Simulation summary

According to r²SCAN+rVV10, Fr₂PtSe₂ (Immm) has a nearest-neighbour bond length d(Pt–Se) of 2.50 Å and a nearest-neighbour bond length d(Fr–Se) of 3.68 Å.
At the r2SCAN level, La₂MgIn₉ (P4/mmm) shows a plasma frequency of 4.71 eV, a v_F,rms of 7.00 ×10⁵ m/s, a bulk resistivity × electron mean free path of 17.2 ×10⁻¹⁶ Ω m², a lowest Drude plasma frequency of 4.02 eV, a maximum plasma frequency of 5.02 eV and a resistivity scaling figure of merit ρλ for the best axis of 15.9 ×10⁻¹⁶ Ω m².
At the r2SCAN level, TiGeSi (C2/c) shows a plasma frequency of 5.15 eV, a v_F,rms of 6.45 ×10⁵ m/s, a bulk resistivity × electron mean free path of 12.9 ×10⁻¹⁶ Ω m², a lowest Drude plasma frequency of 4.96 eV, a maximum plasma frequency of 5.31 eV and a resistivity scaling figure of merit ρλ for the best axis of 11.4 ×10⁻¹⁶ Ω m².
According to r2SCAN, BiP4O12 (C2/c) has a single-crystal elastic constant C11 of 99.2 GPa, a single-crystal elastic constant C12 of 21.6 GPa, a single-crystal elastic constant C13 of 19.5 GPa, a single-crystal elastic constant C22 of 112 GPa, a single-crystal elastic constant C23 of 2.4 GPa and a single-crystal elastic constant C33 of 87.2 GPa.
According to r2SCAN, LaNiCu₂ (P1̄) has an average interband ε₂ between 800 and 2500 nm of 36.
According to HSE06, Rb(NH₃)₂Te (C2/c) has a theoretical E_g^SOC of 0.00 eV.
At the r2SCAN level, LaIrSn₂ (Cmcm) shows a Fermi-level density of states g(E_F) in the presence of SOC of 0.45 per eV per atom.
According to r2SCAN, Pd₅AlSn (P4/mmm) has a real part of the dielectric function at 633 nm of -7.8 and an imaginary permittivity ε″ at 633 nm of 16.
At the r2SCAN level, Zr3Ti2Zn3 (Immm) shows a reflectivity (450 nm) of 54 %, a reflectivity (550 nm) of 52 %, a reflectivity (633 nm) of 53 % and a reflectivity (650 nm) of 53 %.
According to r²SCAN+U, CuSO₄ (copper(II) sulfate) (P1̄) has an antiferromagnetic transition temperature of 15 K, a mean-field estimate of the ordering temperature of 31 K, a θ_CW of -22 K, a spin-wave bandwidth of 20 meV, a maximum magnon propagation speed of 12 km s⁻¹ and a min. magnon speed of 1.7 km s⁻¹. Experiment gives CuSO4 (Pnma) a Néel temperature of 36 K (approximate) and a Curie-Weiss temperature of -77.5 K.
At the r2SCAN level, NiAs-type rhodium monotelluride shows a plasma frequency of 5.62 eV, a v_F,rms of 6.59 ×10⁵ m/s, a bulk resistivity × electron mean free path of 11.0 ×10⁻¹⁶ Ω m², a lowest Drude plasma frequency of 5.17 eV, a maximum plasma frequency of 6.43 eV and a resistivity scaling figure of merit ρλ for the best axis of 8.85 ×10⁻¹⁶ Ω m².
According to r²SCAN shifted to the HSE06 gap, BaSiF₆ (barium fluorosilicate) (R3̄m) has a long-wavelength limit of the optical refractive index n_∞ of 1.46, a clamped-ion dielectric permittivity ε(∞) of 2.13, a 589 nm refractive index of 1.47, a zero-frequency electronic birefringence Δn(0) of 0.017, a birefringence (λ = 589 nm) of 0.018 and an Abbe's number of 130.
At the r2SCAN level, Sc₄FeSb (C2/c) shows a m(Fe) of -2.01 Bohr magnetons.
At the r2SCAN level, Ta₂Rh₃Pt₃ (Pmmm) shows an unscreened intraband plasma energy of 3.63 eV, a minimum unscreened plasma energy over polarizations of 3.41 eV, a lowest plasmon energy of 13.43 eV, a solar absorptance α_s (opaque) of 42 %, a visible light transmittance of a 10 nm film of 10 % and a width of the hyperbolic region of 0.00 eV.
According to r2SCAN, SrNiPtSi₂ (I4̄m2) has an imaginary part of the dielectric constant due to interband transitions at 0.5 eV of 60, an imaginary part of the dielectric constant due to interband transitions at 0.75 eV of 40, an imaginary part of the dielectric constant due to interband transitions at 1 eV of 21, an imaginary part of the dielectric constant due to interband transitions at 1.25 eV of 11, an imaginary part of the dielectric constant due to interband transitions at 1.5 eV of 9.2 and an imaginary part of the dielectric constant due to interband transitions at 2 eV of 7.8.
According to r2SCAN, Rh3Pt4 (Immm) has a single-crystal elastic constant C44 of 125 GPa, a single-crystal elastic constant C55 of 77.2 GPa and a single-crystal elastic constant C66 of 126 GPa.